DFT results

Within optPBE-vdW, Fe substituting for Nb (FeNb) in AlB2-type NbB2 (1 of 8 replaced) (remark: doubtful: this method may have relaxed the cell to another structure than the given one) is found to have a ΔE_sub of 2.09 eV.
Within DFT-PBEsol, Rb substituting for Cs in CsCaAt3 in P63/mmc (1 in 6) is found to have a computed widest DOS gap near the Fermi level EF of 2.551 eV and a computed energy separation between the highest filled and lowest empty states of 2.551 eV.
Within DFT-PBEsol, Fe3Pt2 in #139 (remark: doubtful: it relaxed to a cell whose proportions differ from the given one's by over 8%) is found to have an electronic density of states near the Fermi level (within about 0.2 eV) of 0.775 states/eV per atom, a spin polarisation of the electronic states near the Fermi level of -51.46 % and a largest local magnetic moment (spin contribution) of 2.867 μ_B.
The (110) facet of Sr2Sn2Bi in #65 (4.4 Å thin film) was studied in vdW-DF, where its electronic density of states near the Fermi level (within about 0.2 eV) equals 1.142 states/eV per atom.
A neutral Ga vacancy in Sc4AuZnGa2 in R-3m (32-atom cell) was studied in r²SCAN+D3(BJ)+SOC, where its electronic density of states near the Fermi level (within about 0.4 eV) equals 0.660 states/eV per atom.
Within mTASK, As substituting for Se (site 2 of 3) in Cs2P2MnSe6 in P21/c (8.33% As) (remark: doubtful) is found to have a computed widest DOS gap near the Fermi level EF of 1.363 eV. Experiment gives undoped Cs2P2MnSe6 (P21/c) a band gap of 2.19 eV (powder, 295 K, diffuse reflectance).
Within DFT-HSE06, the (001) facet of NbGa in #141 (9.8 Å thin film) (remark: doubtful) is found to have a work function φ of 4.07 eV.
Within DFT-HSE06, the (101) surface of MnFe2F8 in I-42m (8.7 Å film) (remark: not the ground state) is found to have a valence band maximum below the vacuum level of 9.13 eV.